Calculated properties

We ran r2SCAN on BaCuZrO4 (I4mm, no. 107) (under 8 GPa) (remark: doubtful) and found that its density of states within about 0.2 eV of the Fermi energy is 0.091 states/eV per atom.
When Ta5NbC6 (Pmmm, no. 47) is calculated with PET-MAD-S 1.6 (machine-learned potential), the average volume per atom is 11.1 A^3/atom.
When Rb3Na2Br5 (I4/mmm) (+4.5% biaxial strain in the (001) plane, other dimensions held) is calculated with RPBE, the reciprocal of the direction-averaged inverse hole effective mass is 2.485 mₑ, the E(ε) − E(0) is 13.27 meV per atom and the mean in-plane stress σ_∥ (positive = tensile) is 1.004 GPa.
When Mg4Zn3O7 (R-3m, no. 166) (R-3m ordered phase, 43% dissimilar pairs) is calculated with MACE-MPA-0 (machine-learned potential) (remark: without LO-TO splitting), the highest optical phonon frequency at Γ is 572 cm-1.
When In2TeSe (R3m, no. 160) is calculated with LDA, the ΔE_f is -0.36 eV/atom.
When TaNb2VC3 (R3m, no. 160) is calculated with MACE-MPA-0 (machine-learned potential), the ΔE_f is -0.55 eV/atom.
When Ga5PAs2Sb2 (Imm2, no. 44) is calculated with SevenNet-l3i5 (machine-learned potential), the average volume per atom is 25.2 A^3/atom.
We ran PBEsol on cubic ReO3 (Pm-3m) (+1.5% biaxial strain in the (110) plane) (remark: without LO-TO splitting) and found that its highest optical phonon frequency at Γ is 716 cm-1.
When Ge3Si5 (Pm, no. 6) (uniaxial strain ε = -0.8% along [100]) is calculated with Tersoff (force field), the E(ε) − E(0) is 0.636 meV per atom and the applied uniaxial stress (σ > 0 for tension) is -1.173 GPa.
We ran PBEsol on B4Sb3P (P-43m, no. 215) and found that its theoretical band gap is 0.75 eV.
When Mg2SSe (P-4m2, no. 115) is calculated with CHGNet 0.3.0 (machine-learned potential), the K_0 is 51 GPa.
When tetratantalum hafnium pentacarbide (HfTa4C5) (C2/m, no. 12) (-2.4% strain along [010], no Poisson relaxation) is calculated with PBEsol, the density of states within about 0.2 eV of the Fermi energy is 0.266 states/eV per atom, the E(ε) − E(0) is 13.23 meV per atom and the applied uniaxial stress (σ > 0 for tension) is -16.12 GPa.
We ran PBE on an ultrathin sheet of HfZrS4 (+3% equibiaxial in-plane strain) and found that its theoretical direct gap E_g,dir is 1.459 eV.
When AlIn3N4 (P-6m2, no. 187) is calculated with PBE+D3(BJ), the ρ_calc is 4.794 g/cm³, the mean nearest-neighbour (NN) spacing is 2.013 Å, the a-axis lattice constant is 3.484 Å, the cell parameter along the c axis is 14.09 Å and the mean distance d_avg of the 3 nearest atoms from the In site is 2.014 Å.
When Nb3WSi8 (Immm, no. 71) is calculated with PBE, the ρ_calc is 6.553 g/cm³, the mean nearest-neighbour (NN) spacing is 2.667 Å, the a-axis lattice constant is 4.623 Å, the unit-cell edge length b is 8.145 Å, the cell parameter along the c axis is 9.250 Å and the mean distance d_avg of the 10 nearest atoms from the Nb site is 2.693 Å.
We ran PBEsol on Sn3C2Ge (P63mc) (+3% biaxial strain in the (11-20) plane) and found that its density of states within about 0.4 eV of the Fermi energy is 0.249 states/eV per atom and its mean in-plane stress σ_∥ (positive = tensile) is 4.564 GPa.
When Hg-1223 (HgBa2Ca2Cu3O8) (biaxially strained by +1.5% in the (100) plane) is calculated with PBE, the density of states within about 0.4 eV of the Fermi energy is 0.146 states/eV per atom.
We ran PET-OMat-S (machine-learned potential) on stishovite-type beryllium difluoride and found that its E − E(P3121) is 289.0 meV per atom.
We ran PBEsol on inverse trirutile iron(III) tellurate (antiferromagnetic order between adjacent (100) planes) and found that its net spin moment is 0.00 μB/atom.
When WMoN (R3m, no. 160) (under 6 GPa) is calculated with AM05, the density of states within about 0.2 eV of the Fermi energy is 0.532 states/eV per atom and the Fermi velocity averaged over the Fermi surface is 4.174 10⁵ m/s.
When Heusler AuAgZn2 is calculated with PBE+D3, the ΔE_f is -0.24 eV/atom.
When In3P2As (I-4m2, no. 119) (biaxially strained by -0.8% in the (100) plane) is calculated with r2SCAN, the reciprocal of the direction-averaged inverse hole effective mass is 0.135 mₑ, the E(ε) − E(0) is 1.358 meV per atom and the mean in-plane stress σ_∥ (positive = tensile) is -1.028 GPa.
We ran PET-MAD-S 1.6 (machine-learned potential) on Ga3AlO6 (Cm) and found that its average volume per atom is 10.3 A^3/atom.
We ran GW (G0W0 from PBE) on ZrSSe (P3m1, no. 156) and found that its theoretical band gap is 1.07 eV. Experimentally, ZrSSe (alloy, P-3m1) has a band gap of 1.32 eV (optical absorption).